| Crystal | Symmetry | System | Method | Result | measured |
|---|---|---|---|---|---|
| RbCa2Cl5 | Immm, orthorhombic | +3.6% shear strain between [010] and [100] | mBEEF | computed min. direct gap 5.801 eV | - |
| CsY2TlSe4 | P-6m2, hexagonal | -0.5% uniaxial strain along [0001] | optB88-vdW | computed min. direct gap 2.293 eV | - |
| Sc5AuS8 | F-43m, cubic | - | B1WC | computed min. direct gap 1.904 eV | - |
| TaPtAl | F-43m, cubic | - | DD-r²SCANH | computed min. direct gap 1.012 eV | - |
| RbCdCl3 | P6_3/mmc, hexagonal | - | HSE06 | computed min. direct gap 4.923 eV | - |
| RbIrS2 | R-3m, rhombohedral | on the lattice of CsIrS2 | WC | computed min. direct gap 1.273 eV | - |
| CaCd2ZnTe4 | R3m, rhombohedral | - | rVV10+U | computed min. direct gap 0.800 eV | - |
| Mg3CdSSeTe2 | Cm, monoclinic | at 2 GPa | r2SCAN | computed min. direct gap 2.144 eV | - |
| LiTaIrGa | F-43m | - | HSE06 | computed min. direct gap 2.107 eV | - |
| Ge2BiGaTe5 | Cm, monoclinic | on the lattice of Ge2BiSbTe5 | B1WC | computed min. direct gap 1.115 eV | - |
| Ga3AlP4 | P-4m2, tetragonal | +1.5% biaxial strain in the (001) plane, other dimensions held | HSE06 | computed min. direct gap 2.248 eV | - |
| RbMgAuSe2 | Cmme, orthorhombic | on the lattice of RbMgAuTe2 | evGW0@r²SCAN | computed min. direct gap 3.437 eV | - |
| ZnSiPAs | I212121 | - | HSE06 | computed min. direct gap 1.891 eV | - |
| Ge3SeTe2 | P3m1, trigonal | +1.2% biaxial strain in the (0001) plane | GLLB-SC | computed min. direct gap 1.092 eV | - |
| rhombohedral BiFeO3 | R3c | -1.5% uniaxial strain along [0001], other dimensions held | PBEsol | computed min. direct gap 0.796 eV | - |
| Li3TaSe2Te2 | Cmm2, orthorhombic | +0.75% uniaxial strain along [010] | PBEsol | computed min. direct gap 2.307 eV | - |
| Na2CdSnSe4 | I-4, tetragonal | - | DD-r²SCANH | computed min. direct gap 2.981 eV | - |
| SrAsH | P2_1/m, monoclinic | -0.8% biaxial strain in the (010) plane | LAK | computed min. direct gap 1.270 eV | - |
| ZnIn2SiO6 | R3, rhombohedral | - | B3LYP | computed min. direct gap 4.119 eV | - |
| stannite Cu2CdGeSe4 | I-42m | -3.6% biaxial strain in the (001) plane | PBE0+SOC | computed min. direct gap 1.530 eV; ΔE vs. the undeformed cell 14.83 meV atom⁻¹; mean biaxial stress (tension positive) -2.907 GPa | unstrained Cu2CdGeSe4 (tetragonal stannite, I-42m): band gap 1.2 eV (single crystal, 300 K, optical absorption) |
| TiGeO4 | Pmn2_1, orthorhombic | - | HISS+SOC | computed min. direct gap 4.136 eV | - |
| Ca4H6BrCl | C2/m, monoclinic | -0.75% biaxial strain in the (010) plane | DD-RSH-CAM | computed min. direct gap 3.530 eV | - |
| PI3 | P-1, triclinic | - | r²SCAN-L | computed min. direct gap 1.948 eV | - |
| Si7Sn | I-42m, tetragonal | - | LDA | computed min. direct gap 0.537 eV | - |
| Be2CdHgTe4 | I-4, tetragonal | - | LDA | computed min. direct gap 1.134 eV | - |
| Ge5STe4 | R-3m, rhombohedral | - | HSE06 | computed min. direct gap 0.449 eV | - |
| zinc-blende GaAs | - | - | r²SCANh | computed min. direct gap 1.449 eV | band gap 1.43 eV (sphalerite, at Γ) |
| SnCl3 | C2/m, monoclinic | - | HSE06+D3 | computed min. direct gap 3.958 eV | - |
| Al2AsSb | P3m1, trigonal | - | SCAN | computed min. direct gap 0.671 eV | - |
| SrNiF6 | R-3m, rhombohedral | at 16 GPa | r2SCAN | computed min. direct gap 2.190 eV | - |
| NaRbK2OI2 | I4mm, tetragonal | - | r2SCAN | computed min. direct gap 1.788 eV | - |
| Na3SeO4F | P-43m, cubic | - | B3PW91 | computed min. direct gap 6.695 eV | - |